Calculations on a 2D sheet of TiPBr (P3m1) (layer count 2) with r²SCAN+D3(BJ) yield a cleavage energy Ecl of 0.4 J/m².

With GGA-PBE, we obtain for YInSc₂AlGaN₆ (C2) a hole effective mass mh* harmonically averaged over directions of 0.424 mₑ and a mixing enthalpy with respect to C2 YInSc₂Al₂N₆ and C2 YInSc₂Ga₂N₆ of -2.591 meV/atom.

With HSEsol, we obtain for the (110) facet of beta-ThCl₄ (d_slab = 14.9 Å) a calculated Eg (direct) of 5.270 eV.

With GGA-PBE, we obtain for the (100) facet of ordered RuGe₀.₅Si₀.₅ (P2₁) (d_slab = 9.5 Å) (remark: doubtful: it includes the strain energy of another functional's geometry) a surface formation energy of 1.8 J/m².

With LDA, we obtain for Cs2In2Br3F3 (R3m) an average electron effective mass of 0.58 mₑ.

Calculations on Cu₅Ag₃ (I4/mmm) with r²SCAN yield a compression modulus of 134 GPa.

With MACE-MPA-0 (machine-learned potential), we obtain for SnC₃Si₁₂ (P3m1) a volume of 17 Å3/atom.

With GGA-PBE, we obtain for a neutral Cu vacancy (site 2 of 2) in CaLaCu4Ge4 (C2/m) (30-atom cell, from the pure elements) an E_f of 0.8 eV.

Calculations on neutral antisite germanium on the silicon sublattice in Si₄Ge₃C (P4̄2m) (32-atom simulation cell, -3% equibiaxial strain parallel to (001)) with GGA-PBE yield an average DOS within approximately ±0.4 eV of the Fermi level of 0.121 states/eV per atom.

Experimentally, PtBi (P63/mmc) has a = 4.315, c = 5.49 Å (NiAs type, powder, 298 K, X-ray diffraction). With GGA-PBEsol, we obtain for NiAs-type PtBi (P63/mmc) a cell length a of 4.363 Å, a c of 5.483 Å, a density of 14.84 g/cm^3, an average distance from each atom to its closest neighbor of 2.805 Å and a minimum distance between any two atoms of 2.742 Å.

With PET-OMAD-S (machine-learned potential), we obtain for the (100) facet of ordered W₀.₅Mo₁.₅N (Imm2) (d_slab = 6.3 Å) a surface formation energy of 2.0 J/m².

Calculations on the (110) facet of LiCrRu₂ (Fm3̄m) (d_slab = 8.2 Å) with GGA-PBE (remark: doubtful) yield an average DOS within approximately ±0.2 eV of the Fermi level of 1.008 states/eV per atom.

With r²SCAN, we obtain for a neutral Ir-on-W antisite in IrWO5 (Amm2) (28-atom cell, from the pure elements) an E_f of 5.5 eV.

Calculations on gallium replacing platinum (site 1 of 3) in Pt₃PdSi₄ (Pmc2₁) (8.33% Ga-doped) with LDA yield an average DOS within approximately ±0.4 eV of the Fermi level of 0.293 states/eV per atom.

Calculations on the (112̄0) facet of Tl₂VCS (P6̄m2) (d_slab = 6.9 Å) with HSEsol yield a net magnetization of 0.2 μB/atom.

Experiment gives ScN (Fm-3m) a bulk modulus of 221 GPa (powder, synchrotron XRD in a diamond anvil cell to 53.9 GPa). Calculations on rock-salt ScN with RPBE yield a compression modulus of 186 GPa.